DFT results

1. GeSc4Te7 (P-3m1), +0.8% biaxial strain in the (0001) plane: vdW-DF-cx harmonic mean of the directional hole effective masses 0.433 m_e, ΔE vs. the undeformed cell 1.137 meV atom⁻¹, mean biaxial stress (tension positive) 0.772 GPa
2. zinc-blende BP: GGA-PBEsol static dielectric constant κ 9.4 [experiment: static permittivity 11]
3. C2 Hf1 Nb1 (P-6m2), on the lattice of TiNbC2: GGA-PBE mean nearest-neighbour distance 2.233 Å, ⟨dNN⟩ (Hf site, 6-fold coordination) 2.276 Å
4. Ag5 Cl4 F1 (I4/mmm), +3% biaxial strain in the (100) plane: GFN1-xTB (tight binding) cell volume per atom 22.5 Å³ per atom
5. KFeSSe (Cc), +1.2% biaxial strain in the (001) plane: GGA-PBE (remark: not the ground state) density of states within about 0.2 eV of the Fermi energy 0.513 states/eV per atom, spin polarization around the Fermi energy 49.03 %, highest spin magnetic moment among all atomic sites 2.207 μB, ΔE vs. the undeformed cell 0.636 meV atom⁻¹, mean biaxial stress (tension positive) 0.358 GPa
6. Ce1 Sn3 (Pm-3m): GGA-PBEsol Poisson's ratio (Hill) 0.269, longitudinal wave velocity of the polycrystalline aggregate 3.879 km/s, vt (polycrystal) 2.182 km/s, elastic Debye temperature θD 247.6 K
7. As4 Mg7 Mn1 (P-42m): GGA-PBE density of states within about 0.4 eV of the Fermi energy 0.500 states/eV per atom, spin polarization around the Fermi energy -27.91 %, highest spin magnetic moment among all atomic sites 3.337 μB
8. Ge2 N4 Si1 (Cc), +3.6% shear strain between [100] and [010]: GLLB-SC calculated E_gap 3.66 eV